Computed values

crystal, space group, case, method, remark, result, experiment
In1 N3 Sc1 Y1, #10, "neutral native N interstitial, 24-atom host supercell, chemical potentials taken from the elemental phases", PBEsol, -, formation energy 1.75 eV, -
(010) Ba2 Ir1 O3 surface, #71, slab thickness = 4.0 Å, SG4, -, density of states within about 0.2 eV of the Fermi level 0.504 states/eV per atom, -
(100) In1 Mg1 Pt2 surface, #139, slab thickness = 8.3 Å, HSE06, doubtful, density of states within about 0.2 eV of the Fermi level 0.317 states/eV per atom, -
chalcopyrite MgSiP2, I-42d, "Rh substituting for Mg, 1 in 16", r²SCAN, -, theoretical widest gap near the Fermi level 0.447 eV; theoretical gap between filled and empty levels 0.000 eV, "undoped MgSiP2 (chalcopyrite, I-42d): band gap 2.34 eV (UV-vis-NIR transmittance)"
(11-20) As1 N2 U2 surface, #164, slab thickness = 7.6 Å, LDA, -, density of states within about 0.2 eV of the Fermi level 1.932 states/eV per atom; spin polarisation near the Fermi level 69.57 %; largest spin moment on one atom 0.927 μB, -
Ba2Pd3Ga4Sn, C222, "La substituting for Ba, 1 in 6", r²SCAN, -, substitution energy -0.73 eV, -
Al1 La1 Pb2, #164, -, LDA, doubtful: this method may have relaxed the cell to another structure than the given one, density of states within about 0.4 eV of the Fermi level 0.447 states/eV per atom, -
Bi3 In1 Se6, #11, "Br dopant on a Se site (site 2 of 6), 1 of 24 replaced", LDA, doubtful: it includes the strain energy of another functional's geometry, substitution energy -0.94 eV, -
(110) Al1 Cu1 Pt1 Ti1 surface, #216, slab thickness = 6.5 Å, PET-OMat-S (machine-learned potential), -, surface energy 1.59 J/m², -
Cu4 Hg2 S5 Si2 Te3, #6, -, PBEsol, -, formation energy -0.25 eV per atom, -
(10-10) In3 La3 Ni1 Pt2 surface, #189, slab thickness = 6.6 Å, r²SCAN, -, surface energy 1.16 J/m², -
(11-20) Co1 Fe7 surface, #187, slab thickness = 4.9 Å, PBEsol, doubtful, density of states within about 0.2 eV of the Fermi level 2.257 states/eV per atom, -
Al2 Fe1 La3 O9, #164, -, MS-PBEl, -, largest spin moment on one atom 0.958 μB, -
(110) Ga1 Ti3 Zn2 surface, #123, slab thickness = 4.0 Å, HISS+SOC, -, theoretical band gap 0.00 eV, -
Zr4NiP, P4/mcc, "(101) surface, 6.1 Å film", PBEsol+DMFT, -, largest lasting moment of a d shell in the paramagnet 0.056 μB; largest instantaneous moment of a d shell 1.077 μB; mass enhancement of the quasiparticles 1.028, -
Bi1 Ca2 I1, #166, -, r²SCAN, -, lattice constant a 4.690 Å; lattice constant c 22.70 Å, -
AgZn2GaS4, I-42m, "(100) surface, 11.0 Å film", HISS, -, theoretical smallest direct gap 3.003 eV, -
Ni3In, P63/mmc, -, MS0, -, net magnetic moment 0.36 μB per atom, -
HfZrFe4, F-43m, -, LDA, -, density of states within about 0.4 eV of the Fermi level 1.131 states/eV per atom; spin polarisation near the Fermi level -17.71 %; largest spin moment on one atom 1.516 μB, -
(11-20) Ba2 O2 Se1 Te1 Zn2 surface, #156, slab thickness = 4.2 Å, r²SCAN, -, surface energy 0.40 J/m², -
Rh5Ge7, I4mm, "As substituting for Ge (site 1 of 3), 1 in 21", r2SCAN+SOC, doubtful: it includes the strain energy of another functional's geometry, substitution energy -0.26 eV, -
epsilon-InSe, P-6m2, "Te substituting for Se (site 1 of 2), 1 in 16", r2SCAN+D3(BJ), -, lattice constant a 4.041 Å; lattice constant c 16.99 Å; mean distance from the doped site to its 3 nearest neighbours 2.801 Å; change in volume per atom 1.542 %, -
Al8 Co1 Pt2 Rh3, #8, -, r²SCAN, -, mean distance from Co to its 11 nearest neighbours 2.604 Å; mean distance from Rh to its 11 nearest neighbours 2.657 Å, -
YCuBi2, P4/nmm, "(100) surface, 4.5 Å film", N12, doubtful: it includes the strain energy of another functional's geometry, surface energy 0.63 J/m², -